Calculated properties

compound & space group & case & functional & remark & result & experiment \\
\hline
Zn3CoN & P4/mmm & - & r²SCAN+SOC & - & magnetic moment per atom 0.18 μ_B/atom & - \\
La$_2$Co$_2$RhNi & C2/m & - & r2SCAN & doubtful: it relaxed to a cell whose proportions differ from the given one's by over 8% & magnetic moment per atom 0.41 μ_B/atom & - \\
BeCdPo$_2$ & Pmn2$_1$ & - & HSE06 & - & ρ 7.228 g/cm³; average distance from each atom to its closest neighbor 2.615 Å; unit-cell edge length a 4.397 Å; lattice constant b 8.965 Å; length of lattice vector c 6.287 Å; average distance from the Po site to its first coordination shell 2.570 Å & - \\
SrPt$_2$B$_2$N & I4/mmm & under 5 GPa & r²SCAN+SOC & - & volume 12.8 A^3/atom & - \\
RbK4CuO2S & P4/mmm, tetragonal & - & r2SCAN & - & volume 27.1 A^3/atom & - \\
AgAlSe$_2$ & P3m1 & uniaxial [1-100] strain of +1.5%, laterally clamped & PBE0 & without LO-TO splitting & highest Γ-point phonon frequency 362 cm^-1 & - \\
CGe$_9$Si$_2$ & P3m1 & - & PBEsol & - & volume 20.4 A^3/atom & - \\
NaKSeS & P3m1 & - & MACE-MPA-0 (machine-learned potential) & - & min. optical phonon freq. at Γ (imag. as negative) 81.00 cm^-1 & - \\
NbRhCo4 & F-43m & - & MS1 & doubtful: it includes the strain energy of another functional's geometry & formation energy per atom -0.22 eV atom⁻¹ & - \\
Cs4Pt2S2TeSe & Cm & at 2 GPa & PET-OMAD-S (machine-learned potential) & - & volume 29.2 A^3/atom & - \\
Ga$_2$InNSb$_2$ & Imm2 & - & PBEsol & - & min. optical phonon freq. at Γ (imag. as negative) 51.38 cm^-1 & - \\
Na3TaSe2S2 & Fmm2 & - & PBEsol & - & volume 29.7 A^3/atom & - \\
HfPtS3Se & Cm & - & rev-vdW-DF2 & - & volume 21.3 A^3/atom & - \\
LaScO$_3$ & R-3 & - & SG4 & - & calculated band gap E$_g$ 3.94 eV & LaScO3 (Pnma): band gap = 6.0 eV (onset of optical conductivity) \\
Sc$_4$Se$_3$O$_4$ & Amm2 & - & PBEsol & - & formation energy per atom -2.72 eV atom⁻¹ & - \\
ZrSiN2O & Cc & - & LDA & doubtful & m$_h$* (harmonic average over directions) 1.853 m0 & - \\
Ga$_6$AsP$_3$Sb$_2$ & P1 & - & PBEsol & - & polycrystalline longitudinal sound velocity 5.021 km/s; v$_t$ (polycrystal) 2.921 km/s; Debye temperature derived from elastic moduli 339.0 K & - \\
Li$_2$H$_6$S$_3$O & Cm & - & LDA & doubtful: it includes the strain energy of another functional's geometry & excess enthalpy over a mechanical mixture of C2/m LiH$_3$O$_2$ and C2/m LiH$_3$S$_2$ 61.81 meV per atom & - \\
SnCd$_2$Zn$_3$Te$_6$ & P3m1 & - & r2SCAN & - & formation energy per atom -0.43 eV atom⁻¹ & - \\
BaLu$_2$O$_4$ & Fd-3m & - & r2SCAN & without LO-TO splitting & highest Γ-point phonon frequency 593 cm^-1 & - \\
GaAsSSe$_3$ & P1 & - & PET-MAD-S 1.6 (machine-learned potential) & without LO-TO splitting & highest Γ-point phonon frequency 375 cm^-1 & - \\
V$_6$RhPd & Pm-3 & - & PBEsol & - & polycrystalline Poisson's ratio ν (Hill average) 0.308; polycrystalline longitudinal sound velocity 6.675 km/s; v$_t$ (polycrystal) 3.517 km/s; Debye temperature derived from elastic moduli 494.7 K & - \\
BaAl$_2$Zn$_2$ & I4/mmm & - & rev-vdW-DF2 & without LO-TO splitting & highest Γ-point phonon frequency 213 cm^-1 & - \\
ferroelectric LiNbO$_3$ & R3c & - & revPBE0 & - & calculated band gap E$_g$ 5.89 eV & band gap = 4.0 eV (approximate) \\